Simulation summary

r²SCAN predicts that Zn₂AsI (I4̄2d) has a crystal density of 5.057 g/cm³, a mean nearest-neighbor separation of 2.504 angstrom, a lattice parameter along the a axis of 6.039 angstrom, a lattice constant c of 11.98 angstrom and an average distance d_avg from I to the 4 nearest atoms of 2.895 angstrom.
r²SCAN predicts that SiO₂ (C222₁) (under uniaxial strain of +4.5% in the [001] direction) (remark: doubtful: the cell's symmetry or starting geometry may have kept it from a lower structure) has a crystal density of 2.121 g/cm³, a mean nearest-neighbor separation of 1.607 angstrom, a min. O–1NN distance of 1.603 angstrom, a longest O bond length in the first coordination shell of 1.611 angstrom and an average strain perpendicular to the loading direction of 0.368 %. In experiments on unstrained SiO2 (α-tridymite, C2221), the density is 2.26 g/cm³.
r²SCAN gives Pt₃InSb (P6̄m2) a crystal density of 14.24 g/cm³, a mean nearest-neighbor separation of 2.666 angstrom, a lattice parameter along the a axis of 4.455 angstrom, a lattice constant c of 5.575 angstrom and an average distance from the Pt site to its 11 nearest neighbors of 2.876 angstrom.
r²SCAN predicts that La₄Y₄Bi₃Sb (I4mm) has a crystal density of 7.082 g/cm³, a mean nearest-neighbor separation of 3.334 angstrom, a lattice parameter along the a axis of 6.593 angstrom, a lattice constant c of 17.91 angstrom, an average distance d_avg from Bi to the 9 nearest atoms of 3.372 angstrom and an average distance d_avg from Sb to the 9 nearest atoms of 3.351 angstrom.
r²SCAN predicts that TiCu₂Ag (P4mm) has a crystal density of 8.275 g/cm³, a mean nearest-neighbor separation of 2.573 angstrom, a lattice parameter along the a axis of 2.810 angstrom, a lattice constant c of 7.187 angstrom and an average distance from the Ag site to its 13 nearest neighbors of 2.846 angstrom.
GGA-PBEsol gives CdSiN₂ (I4̄2d) a crystal density of 5.978 g/cm³, a mean nearest-neighbor separation of 1.878 angstrom, a lattice parameter along the a axis of 4.767 angstrom, a lattice constant c of 8.238 angstrom and an average distance d_avg from N to the 4 nearest atoms of 2.005 angstrom.
r²SCAN gives Sn2Si2Ge (Cm) a crystal density of 4.678 g/cm³, a mean nearest-neighbor separation of 2.472 angstrom, a lattice parameter along the a axis of 21.60 angstrom, a b-axis lattice constant of 4.200 angstrom, a lattice constant c of 5.956 angstrom and an angle β between the conventional lattice vectors a and c of 105.8 degrees.
r²SCAN predicts that ordered Mg₀.₅Zn₀.₅Zr₂ (P4/mmm) has a crystal density of 5.757 g/cm³, a mean nearest-neighbor separation of 3.035 angstrom, a lattice parameter along the a axis of 3.218 angstrom, a lattice constant c of 12.66 angstrom and an average distance from the Zn site to its 12 nearest neighbors of 3.004 angstrom.
r²SCAN gives Si4C3Ge (P-43m) (+1% biaxial strain in the (001) plane) a crystal density of 3.580 g/cm³, a mean nearest-neighbor separation of 2.002 angstrom, a min. C–1NN distance of 1.972 angstrom, a longest C bond length in the first coordination shell of 1.976 angstrom and a strain perpendicular to the (001) plane of -0.688 %.
r2SCAN+D3(BJ) gives Zr₂VS₂Se₄ (P3m1) a crystal density of 4.949 g/cm³, a mean nearest-neighbor separation of 2.573 angstrom, a lattice parameter along the a axis of 3.650 angstrom, a lattice constant c of 17.84 angstrom and an average distance from the V site to its 6 nearest neighbors of 2.499 angstrom.
r²SCAN predicts that KLuS₂ (R3̄m) has a crystal density of 4.668 g/cm³, a mean nearest-neighbor separation of 2.824 angstrom, a lattice parameter along the a axis of 3.956 angstrom, a lattice constant c of 21.91 angstrom and an average distance from the Lu site to its 6 nearest neighbors of 2.709 angstrom. Experiment gives it a = 3.949 Å (X-ray diffraction).
HSE predicts that MgPdF₆ (Fm3̄m) has a crystal density of 3.493 g/cm³, a mean nearest-neighbor separation of 1.904 angstrom, a lattice parameter along the a axis of 7.749 angstrom and an average distance from the Mg site to its 6 nearest neighbors of 1.982 angstrom. Measurements on MgPdF6 (LiSbF6 type, R-3) find a density of 4.21 g/cm³ (X-ray).
r²SCAN gives LiI (P6₃/mmc) a crystal density of 3.455 g/cm³, a mean nearest-neighbor separation of 2.795 angstrom, a lattice parameter along the a axis of 4.841 angstrom, a lattice constant c of 6.340 angstrom and an average distance from the I site to its 5 nearest neighbors of 2.945 angstrom. As measured, it has a = 4.48 Å (hexagonal). As measured, LiI (Fm-3m) has a density of 4.08 g/cm³ (298 K, Eu-activated).
HSE predicts that PbAl2Si2O8 (P-3) has a crystal density of 4.084 g/cm³, a mean nearest-neighbor separation of 1.708 angstrom, a lattice parameter along the a axis of 5.224 angstrom, a lattice constant c of 7.662 angstrom and an average distance from the Pb site to its 6 nearest neighbors of 2.645 angstrom. Measurements on it find a = 5.25 Å (powder XRD). Measurements on PbAl2Si2O8 (triclinic lead feldspar) find a density of 4.093 g/cm³.
r²SCAN gives ZrNb5N6 (R32) a crystal density of 7.992 g/cm³, a mean nearest-neighbor separation of 2.227 angstrom, a lattice parameter along the a axis of 5.161 angstrom, a lattice constant c of 17.29 angstrom and an average distance from the Zr site to its 6 nearest neighbors of 2.278 angstrom.
r²SCAN gives Cd₂Hg₄TeS₃Se₂ (P1) a crystal density of 6.859 g/cm³, a mean nearest-neighbor separation of 2.595 angstrom, a lattice parameter along the a axis of 7.060 angstrom, a b-axis lattice constant of 7.469 angstrom, a lattice constant c of 7.469 angstrom and an average distance d_avg from S to the 4 nearest atoms of 2.575 angstrom.
r²SCAN predicts that MoWS6 (C2/m) has a crystal density of 5.081 g/cm³, a mean nearest-neighbor separation of 2.263 angstrom, a lattice parameter along the a axis of 9.827 angstrom, a b-axis lattice constant of 6.790 angstrom, a lattice constant c of 5.609 angstrom and an angle β between the conventional lattice vectors a and c of 124.5 degrees.
HSE predicts that Mg₅CdTe₃Se₃ (Pmm2) has a crystal density of 4.991 g/cm³, a mean nearest-neighbor separation of 2.805 angstrom, a lattice parameter along the a axis of 4.048 angstrom, a b-axis lattice constant of 5.753 angstrom, a lattice constant c of 12.19 angstrom and an average distance d_avg from Te to the 6 nearest atoms of 2.934 angstrom.
r²SCAN gives LiAlSe₂ (I4̄2d) a crystal density of 3.435 g/cm³, a mean nearest-neighbor separation of 2.436 angstrom, a lattice parameter along the a axis of 5.870 angstrom, a lattice constant c of 10.77 angstrom and an average distance from the Se site to its 4 nearest neighbors of 2.476 angstrom.
r²SCAN gives Ba2InO3Cl (P4/nmm) a crystal density of 5.804 g/cm³, a mean nearest-neighbor separation of 2.421 angstrom, a lattice parameter along the a axis of 4.238 angstrom, a lattice constant c of 15.06 angstrom and an average distance from the In site to its 5 nearest neighbors of 2.137 angstrom.
r²SCAN predicts that Cs₂GeS₃ (C2/m) has a crystal density of 3.461 g/cm³, a mean nearest-neighbor separation of 2.635 angstrom, a lattice parameter along the a axis of 13.95 angstrom, a b-axis lattice constant of 7.254 angstrom, a lattice constant c of 10.09 angstrom and an angle β between the conventional lattice vectors a and c of 125.2 degrees.
r²SCAN predicts that Sc₄Au₆CuAg (I4mm) has a crystal density of 11.81 g/cm³, a mean nearest-neighbor separation of 2.825 angstrom, a lattice parameter along the a axis of 4.981 angstrom, a lattice constant c of 17.38 angstrom, an average distance d_avg from Ag to the 10 nearest atoms of 2.874 angstrom and an average distance d_avg from Cu to the 10 nearest atoms of 2.860 angstrom.
r²SCAN gives SrZrCu₂Zn₂ (P3̄m1) a crystal density of 6.093 g/cm³, a mean nearest-neighbor separation of 2.711 angstrom, a lattice parameter along the a axis of 4.352 angstrom, a lattice constant c of 7.257 angstrom and an average distance from the Cu site to its 7 nearest neighbors of 2.664 angstrom.
r²SCAN predicts that InGaAl₂Sb₃As (Cm) has a crystal density of 4.863 g/cm³, a mean nearest-neighbor separation of 2.597 angstrom, a lattice parameter along the a axis of 14.37 angstrom, a b-axis lattice constant of 4.344 angstrom, a lattice constant c of 7.543 angstrom and an angle β between the conventional lattice vectors a and c of 100.1 degrees.